First-principles data

- hafnium zirconium cobalt boride HfZrCo2B6 (C2/m), on the lattice of HfTiCo2B6: DFT-PBEsol calculated E$_{g}$ 0.00 eV
- Sr$_{2}$Cu$_{2}$ZrSe$_{5}$ (C2/m): GW (G0W0@r2SCAN) (remark: doubtful) calculated E$_{g}$ 0.53 eV
- Ag2ZnCl4 (Aem2): DFT-HSE06 calculated E$_{g}$ 3.16 eV
- ordered In$_{0.6}$Al$_{0.4}$P$_{0.2}$Sb$_{0.8}$ (C2), biaxially strained by +3% in the (001) plane, cell otherwise fixed: DFT-HSE06 calculated E$_{g}$ 0.63 eV
- Co$_{2}$AgAl$_{4}$ (R-3m), spin-polarized, FM: WC calculated E$_{g}$ 0.00 eV
- HfSiO$_{4}$ (hafnium silicate) (I4$_{1}$/amd), ε_[001] = -1%, uniaxial: DFT-HSE06 calculated E$_{g}$ 7.25 eV [lab value: unstrained HfSiO4 (amorphous): band gap = 6.0 eV]
- C$_{2}$H$_{6}$N$_{4}$Se$_{2}$ (P2$_{1}$/c): rVV10 calculated E$_{g}$ 1.19 eV
- orthorhombic BaCu$_{2}$Se$_{2}$, under biaxial strain of -1.2% in the (001) plane: M06-HF calculated E$_{g}$ 6.86 eV [lab value: unstrained BaCu2Se2 (Pnma): band gap = 1.63 eV (diffuse reflectance)]
- SnBi4S7 (P-3m1): DFT-HSE06 calculated E$_{g}$ 1.12 eV
- ilmenite-type calcium stannate: TPSSh calculated E$_{g}$ 4.26 eV [lab value: band gap = 4.4 eV (powder, optical absorption)]
- VGa (Cmcm): DFT-PBEsol calculated E$_{g}$ 0.00 eV [lab value: VGa (phase not stated): band gap = 0 eV (a metal, no gap)]
- HfSi3C4 (Amm2), Imm2 order with 42% unlike pairs: M06-HF calculated E$_{g}$ 6.70 eV